Computed values

Experimentally, CuAl2 (I4/mcm) has a bulk modulus of 113.4 GPa (4.2 K, ultrasonic pulse-echo).
Q: What does r2SCAN meta-GGA give for orthorhombic copper dialuminide [Fddd]?
A: The bulk modulus is 113 GPa.

Task: estimate the r2SCAN meta-GGA result for monoclinic Zr₆Tb₆N₁₁ [Cm].
Answer: bulk modulus 195 GPa

Q: What does r2SCAN meta-GGA give for trigonal Ga₂ScLu₃Sr₉O₁₈ [P3̄]?
A: The bulk modulus is 113 GPa.

Q: What does r2SCAN meta-GGA give for trigonal SnSc₂RbO₂ [P3̄m1]?
A: The bulk modulus is 88 GPa.

Q: What does r2SCAN meta-GGA give for Ti7WN8 [P-43m]?
A: The bulk modulus is 304 GPa.

Q: What does DFT (PBEsol) give for orthorhombic PbPd₂Sm [Pmma]?
A: The bulk modulus is 86 GPa.

Q: What does r2SCAN meta-GGA give for tetragonal Ca₂GeN₂ [P4₂/mbc]?
A: The bulk modulus is 86 GPa.

Task: estimate the r2SCAN+rVV10 result for monoclinic ordered Bi₂Te₀.₅S₂.₅ [P2/m].
Answer: bulk modulus 34 GPa

Q: What does r2SCAN meta-GGA give for orthorhombic YLaTeO₆ [P2₁2₁2₁]?
A: The bulk modulus is 133 GPa.

Task: estimate the r2SCAN meta-GGA result for tetragonal TcZr₃Ba₂₄O₃₁F [P4mm].
Answer: bulk modulus 74 GPa

Q: What does r2SCAN meta-GGA give for monoclinic Tl₂Cd₄Hf₆N₃ [C2/m]?
A: The bulk modulus is 117 GPa.

Task: estimate the r2SCAN meta-GGA result for Ti6C5 [C2/m].
Answer: bulk modulus 215 GPa